Q: What does PBE0@PBE give for BiMg14LiO16 [P4/mmm]?
A: The calculated lowest direct bandgap is 4.008 eV.

Q: What does r2SCAN meta-GGA give for Zr4Hf3N7 [C2/m] ((100) plane strained biaxially by +1%)?
A: The electronic DOS in a window of about ±0.4 eV centered on the Fermi energy is 0.319 states/eV per atom.

Task: estimate the LAK result for PbSe [Cmcm].
Answer: calculated lowest direct bandgap 1.473 eV
In experiments on PbSe (rocksalt, Fm-3m), the smallest direct gap is 0.29 eV (300 K, direct).

Task: estimate the GGA-PBE result for B1 aluminum nitride.
Answer: cell volume per atom 8.5 Å3/atom
In the lab, AlN (P63mc) shows a volume of 10.43 Å³/atom (diffraction).

Q: What does MACE-MPA-0 (machine-learned potential) give for PbTiO3 [R3m]?
A: The formation energy from the elements is -2.46 eV per atom.
Experimentally, PbTiO3 (macedonite, P4mm) has a formation enthalpy of -1198.7 kJ/mol (298.15 K).

Task: estimate the PBE+D3(BJ) result for Bi3SbTe6 [R3m] (+1% biaxial strain in the (001) plane).
Answer: strain-induced change in total energy 1.231 meV atom⁻¹ and mean biaxial stress (tension positive) 0.615 GPa

Task: estimate the MACE-MPA-0 (machine-learned potential) result for AlIn3Sb2Bi2 [Fmm2] (uniaxial strain ε = +2% along [010]).
Answer: strain-induced change in total energy 0.647 meV atom⁻¹ and uniaxial stress (tension positive) 0.319 GPa

Task: estimate the GGA-PBEsol result for rocksalt lithium chloride [Fm-3m] ((001) plane strained biaxially by +1%).
Answer: lowest Γ-point phonon frequency excluding acoustic modes (imaginary reported as negative) 182.8 cm-1, ⟨ε∞⟩ 3.050, long-wavelength refractive index n∞ averaged over polarisation directions 1.746 and Δn (ne − no) -0.003
Experimentally, unstrained LiCl (Fm-3m) has an electronic permittivity of 2.75 (optical) and a refractive index of 1.662 (at 589 nm, 298 K).

Q: What does GFN1-xTB (tight binding) give for Al5PAs4 [I-4] ((001) plane strained biaxially by -1.5%)?
A: The lowest Γ-point phonon frequency excluding acoustic modes (imaginary reported as negative) is 87.53 cm-1.

Task: estimate the GGA-PBEsol result for 10H-zinc sulfide (initialized in form 1 of P63mc).
Answer: cell volume per atom 19.2 Å3/atom
When ZnS (P63mc) is measured, the volume is 19.76 Å³/atom (10-layer polytype, diffraction).

Q: What does non-SCC DFTB (tight binding) give for zincblende silicon carbide ((001) plane strained biaxially by +3%)?
A: The strain-induced change in total energy is 23.42 meV atom⁻¹ and the mean biaxial stress (tension positive) is 10.94 GPa.

Task: estimate the GGA-PBE result for MoReO6 [P4/nmm] (remark: doubtful: it includes the strain energy of another functional's geometry).
Answer: formation energy from the elements -1.83 eV per atom

Q: What does MACE-MPA-0 (machine-learned potential) give for Na4TeO5 [P-1] ((001) plane strained biaxially by +2.4%)?
A: The strain-induced change in total energy is 4.502 meV atom⁻¹ and the mean biaxial stress (tension positive) is 2.127 GPa.

Task: estimate the B3LYP result for InCuCl4 [P2/m] (at p = 2 GPa).
Answer: calculated energy band gap 2.44 eV

Task: estimate the MACE-MPA-0 (machine-learned potential) result for Pt2Ru3 [P-3m1] (remark: without LO-TO splitting).
Answer: highest-frequency Γ mode without LO–TO splitting 212 cm-1

Task: estimate the GGA-PBEsol result for Co2RuNb [Pmm2] (+1% axial strain along [100] at fixed cross-section).
Answer: electronic DOS in a window of about ±0.4 eV centered on the Fermi energy 1.087 states/eV per atom, strain-induced change in total energy 1.217 meV atom⁻¹ and uniaxial stress (tension positive) 3.679 GPa

Q: What does B3LYP give for o-hafnium oxide [Pca21] (at p = 10 GPa)?
A: The calculated lowest direct bandgap is 6.767 eV.
In experiments on HfO2 (phase not stated) at ambient pressure, the smallest direct gap is 5.9 eV.

Q: What does PET-MAD-S 1.6 (machine-learned potential) give for Ga2Nb [P6/mmm]?
A: The cell volume per atom is 15.8 Å3/atom.

Task: estimate the DFT-LDA result for CdPbSe2 [R-3m].
Answer: G_Hill 28.41 GPa, isotropic Young's modulus in the Voigt–Reuss–Hill (VRH) scheme 74.71 GPa, elastic tensor component C11 104.5 GPa, elastic tensor component C12 47.85 GPa, elastic tensor component C13 51.94 GPa and elastic tensor component C33 93.23 GPa

Task: estimate the GGA-PBE result for Co4Na4PAs3 [Pmm2].
Answer: calculated energy band gap 0.00 eV

Task: estimate the GGA-PBEsol result for AlGaAs2 [P3m1] ((0001) plane strained biaxially by +3%).
Answer: calculated energy band gap 0.37 eV

Q: What does SevenNet-0+D3(BJ) (machine-learned potential) give for Zr2O3Se [Pmm2]?
A: The G_Hill is 29.71 GPa and the isotropic Young's modulus in the Voigt–Reuss–Hill (VRH) scheme is 79.07 GPa.

Q: What does MACE-MPA-0 (machine-learned potential) give for InMg6LiO8 [P4/mmm] (biaxially strained by +1.5% in the (110) plane, cell otherwise fixed)?
A: The strain-induced change in total energy is 4.983 meV atom⁻¹ and the mean biaxial stress (tension positive) is 5.080 GPa.

Task: estimate the r2SCAN+rVV10 result for SbI4 [Imma] (remark: doubtful).
Answer: electronic DOS in a window of about ±0.4 eV centered on the Fermi energy 0.677 states/eV per atom

Q: What does DFT-LDA give for HgCdSeTe [P3m1]?
A: The cell volume per atom is 30.6 Å3/atom.

Task: estimate the PBE+D3(BJ) result for CuAlCl4 (cuprous aluminum tetrachloride) [P2/m].
Answer: calculated energy band gap 1.73 eV
In the lab, CuAlCl4 (P-42c) shows an optical gap of 4.3 eV (powder, diffuse reflectance edge).

Task: estimate the GGA-PBE result for HfZrBa2O6 [P4/mmm].
Answer: cell volume per atom 15.0 Å3/atom

Task: estimate the GGA-PBEsol result for SnGe5Si2 [P3m1].
Answer: cell volume per atom 23.3 Å3/atom

Task: estimate the r2SCAN meta-GGA result for Ti2NbHfO8 [Cm].
Answer: cell volume per atom 13.1 Å3/atom

Task: estimate the mBJ result for SnHfSiO6 [P2].
Answer: calculated energy band gap 6.23 eV

Q: What does GGA-PBE give for Co3Mn [R-3m]?
A: The magnetic moment per atom is 2.00 Bohr magnetons per atom.
Measurements on Co0.75Mn0.25 (alloy, Fm-3m) find a saturation moment per atom of 0.5 μB (magnetisation).

Q: What does GGA-PBEsol give for B2 TiNi?
A: The electronic DOS in a window of about ±0.2 eV centered on the Fermi energy is 1.379 states/eV per atom, the average electron speed at the Fermi level is 3.458 10⁵ m/s, the G_Hill is 30.10 GPa, the isotropic Young's modulus in the Voigt–Reuss–Hill (VRH) scheme is 85.39 GPa, the elastic tensor component C11 is 191.3 GPa and the elastic tensor component C12 is 165.5 GPa.
As measured, it has a Young's modulus of 83 GPa (austenite, approximate), a C11 of 180 GPa (B2) and a C12 of 150 GPa (B2). As measured, TiNi (phase not stated) has a shear modulus of 27 GPa (parent (austenite) phase).